Computed values

Formula, Symmetry, Case, lab value, Theory, Result
chalcopyrite copper indium sulfide, -, -, bulk modulus 75 GPa, r2SCAN, bulk modulus B0 74 GPa
Hg2BeTe3, Imm2, -, -, r2SCAN, static relative permittivity 17.7
Rb4V2O7, C2/m, "gap: own, wavelength: 589, thickness: 300", -, r2SCAN+U, calculated absorption onset relative to the band gap 0.04 eV; calculated EP at the smallest direct gap 0.45 eV; refractive index n (λ = 589 nm) 1.89; birefringence at 589 nm 0.120
Sc2Cu2P3, R-3m, -, -, r2SCAN, shear modulus 58 GPa; Young's modulus E 148 GPa
bcc calcium, -, -, -, "Meep, on r2SCAN", wire grid polarizer contrast ratio at 365 nm -0.5 dB; pass-axis transmittance of the wire grid at 365 nm 28 %
NiSb2O6 (nickel antimonate), P4_2/mnm, temperature: 300, -, r2SCAN+U, "four-phonon contribution to the total scattering rate of heat-carrying phonons at 300 K (BTE, r2SCAN+U) 3.4 %; phonon mean free path at 50% cumulative lattice thermal conductivity at 300 K (BTE, r2SCAN+U) 103.8 nm"
Sr2GaTaO6, I4/m, "gap: HSE06, wavelength: 589, thickness: 500", -, "r2SCAN with independent particles and HSE06's gap, at 589 nm", refractive index n at 589 nm (below the direct band gap) 2.024; birefringence Δn at 589 nm for a photon energy below the direct gap 0.007
AlGe, P-1, -, -, r2SCAN, cell volume per atom 21.2 A^3/atom